DFT results

B1 MgTe
functional: GW (G₀W₀@PBE)
calculated smallest direct gap: 3.154 eV
experiment: MgTe (F-43m): band gap = 3.6 eV

CHfSiO$_6$ [P1], +3% equibiaxial strain in (100), other strain components zero
functional: HSE06@PBE
calculated smallest direct gap: 6.593 eV